Calculated properties

When AlAs₂Ga₅Sb₄ (space group C2, #5) is calculated with PBEsol0, the calculated Eg is 1.43 eV. When HfS₅TeZr₂ (space group P1, #1) (-2% biaxial strain in the (001) plane) is calculated with optPBE-vdW, the calculated Eg is 0.45 eV. When Pu4As3P (space group Pm-3m) (+1.5% biaxial strain in the (001) plane) is calculated with DFT-HSE06, the calculated Eg is 0.00 eV. We ran optB88-vdW on Ti4W5 (space group P-3m1) and found that its calculated Eg is 0.00 eV. We ran DFT-HSE06 on chalcopyrite AlCuSe₂ (+3% biaxial strain in the (100) plane) and found that its calculated Eg is 2.19 eV. In experiments on unstrained AlCuSe2 (I-42d), the band gap is 2.67 eV (295 K). We ran DFT-PBEsol on Cs₆NbTaTe₈ (space group P-43m, #215) and found that its calculated Eg is 1.37 eV. We ran AM05 on FH₅Rb₂Sn (space group I4mm, #107) and found that its calculated Eg is 1.74 eV. We ran DFT-PBEsol on CoGaAl (space group P42/mmc) (+3% uniaxial strain along [001]) and found that its calculated Eg is 0.00 eV. When Cu₂Ni₅Ti (space group I4/mmm, #139) (+1.6% biaxial strain in the (001) plane, other dimensions held) is calculated with DFT-PBEsol, the calculated Eg is 0.00 eV. When Ga₂Pt₂ScSr (space group P-3m1, #164) is calculated with rev-vdW-DF2, the calculated Eg is 0.00 eV. We ran DFT-PBEsol on Cs₂GeSnSrTe₄ (space group Cm, #8) (on the lattice of Cs2SrSnGeSe4) and found that its calculated Eg is 0.84 eV. We ran DFT-PBEsol on BiC₂ZnZr₄ (space group P-6m2, #187) (-1% biaxial strain in the (10-10) plane) and found that its calculated Eg is 0.00 eV.